First-principles data

Crystal, Space group, Case, Functional, Remark, Result, measured
Ga3AlAsSb3, #156, "Se_Sb (next to 3 Al and 1 Ga), 16.7% Se substitution", LDA (VWN), -, electronic density of states near the Fermi level (within about 0.4 eV) 0.155 states/eV per atom, -
Ga2SeS, #186, "sheet, 2 layers thick", HSE06@PBE, doubtful, E_vac − E_VBM 6.41 eV, -
LuScGeSiO7, #1, -, r2SCAN, -, cell volume per atom 12.5 A^3/atom, -
MoW3S8, #44, "neutral V_S (site 4 of 4), 24-atom simulation cell, with respect to the elemental phases", LDA, doubtful: it includes the strain energy of another functional's geometry, defect formation enthalpy ΔH_f 3.96 eV, -
ScInN2, -, "(11-20) film, about 7 Å thick, with Y for the outermost Sc", PW91, -, CBM depth below vacuum 2.98 eV, -
PtCdGa, #216, -, PBE, doubtful: it includes the strain energy of another functional's geometry, ΔE_mix vs. Fm-3m PtCd2 and Fm-3m PtGa2 52.41 meV atom⁻¹, -
GaAlO3, #8, "P_O (next to 1 Al and 2 Ga), 5.56% P substitution", HSE06@PBE, -, calculated gap between the highest occupied and lowest unoccupied levels 1.869 eV; total spin moment per cell 1 Bohr magnetons; highest spin moment of any atom 0.279 Bohr magnetons, -
Y3In2N5, R-3m, "Zn substituting for In, 1 in 6", SevenNet-l3i5 (machine-learned potential), -, substitution energy 0.41 eV, -
MgCd2Te3(11-20) surface, #156, 9.3 Å thick layer, HSE06@PBE, -, calculated minimum direct band gap 2.343 eV, -
GeSiO4, C2221, "(110) surface, 10.2 Å film", PET-MAD-S 1.6 (machine-learned potential), -, specific surface energy 1.24 J/m², -
Cd2In2O5, #164, "sheet, layer number N = 1", PBE+D4, -, E_vac − E_VBM 7.92 eV, -
SnGe, #156, "Pb_Ge (site 1 of 3), site fraction 1/12", MACE-MPA-0 (machine-learned potential), -, substitution energy 0.54 eV, -
Hg8SeS3Te4, #156, -, PBE, doubtful: it includes the strain energy of another functional's geometry, formation energy -0.14 eV atom⁻¹, -
ScIn2AlN4, #111, "Cd_In, 25% Cd substitution", PBE, -, total spin moment per cell 1 Bohr magnetons; highest spin moment of any atom 0.166 Bohr magnetons, -
ZrSnS2Se2, #156, "Sb_Sn, site fraction 1/4", PBE+D3(BJ), doubtful, total spin moment per cell 0.484 Bohr magnetons; highest spin moment of any atom 0.062 Bohr magnetons, -
NaAlGe, P4/nmm, -, PBEsol, -, cell volume per atom 21.2 A^3/atom, volume = 21.46 Å³/atom (diffraction)
Heusler LiPd2Ge, Fm-3m, -, LAK, -, electronic density of states near the Fermi level (within about 0.4 eV) 0.431 states/eV per atom, -
HfPdBi(110) surface, #107, 11.9 Å thick layer, PET-OMat-S (machine-learned potential), -, specific surface energy 0.91 J/m², -
rutile vanadium(IV) oxide(100) surface, #136, 4.5 Å thick layer, LDA, -, mean NN distance 1.770 Å; height difference between the highest and lowest nuclei in the film 4.185 Å; separation of the closest pair of atoms 1.767 Å, -
KCNS, Pbcm, "(010) surface, 13.1 Å film", r²SCAN+rVV10, -, specific surface energy 0.30 J/m², -
Na2MnCl4(010) surface, #55, 11.8 Å thick layer, PBEsol, -, CBM depth below vacuum 3.47 eV, -
wurtzite zinc monosulfide, #186, -, PBEsol, -, formation energy -0.83 eV atom⁻¹, "ZnS (sphalerite, F-43m): formation enthalpy = -205.98 kJ/mol (298.15 K)"
SnSiGe2, #6, -, r²SCAN+rVV10, -, electronic density of states near the Fermi level (within about 0.4 eV) 0.052 states/eV per atom, -
α-molybdic anhydride, -, "sheet, 2 layers thick", optB88-vdW, -, E_vac − E_VBM 8.72 eV, MoO3 (Pnma): ionisation energy = 9.5 eV
KCrO2 (potassium chromite), #12, "neutral H_i, supercell of 32 atoms", r2SCAN, -, total spin moment per cell 1 Bohr magnetons, -
YSc2N3, #47, -, HSE06, -, calculated band gap 0.96 eV, -
GeIn2Te4, -, "neutral V_Te (6-fold site) in a sheet, supercell of 28 atoms", PBEsol, -, electronic density of states near the Fermi level (within about 0.4 eV) 0.262 states/eV per atom, -
FeNi3I4Br4, -, sheet, PBEsol, -, calculated band gap 0.00 eV, -
Ga3PAs2, #31, -, PBEsol, -, cell length a 3.952 Å; b lattice parameter 11.87 Å; lattice constant c 5.570 Å; density ρ 4.959 g/cm3; mean NN distance 2.398 Å; separation of the closest pair of atoms 2.359 Å, -
ThCu2Ge2, I4/mmm, "(100) surface, 8.3 Å film", r2SCAN, doubtful: it includes the strain energy of another functional's geometry, specific surface energy 1.53 J/m², -
Cd2ZnTe3(11-20) surface, #156, 6.7 Å thick layer, PBEsol, -, mean NN distance 2.677 Å; height difference between the highest and lowest nuclei in the film 5.004 Å; separation of the closest pair of atoms 2.570 Å, -
rock-salt magnesium selenide(001) surface, -, 8.2 Å thick layer, HSE06@PBE, -, E_vac − E_VBM 5.92 eV, -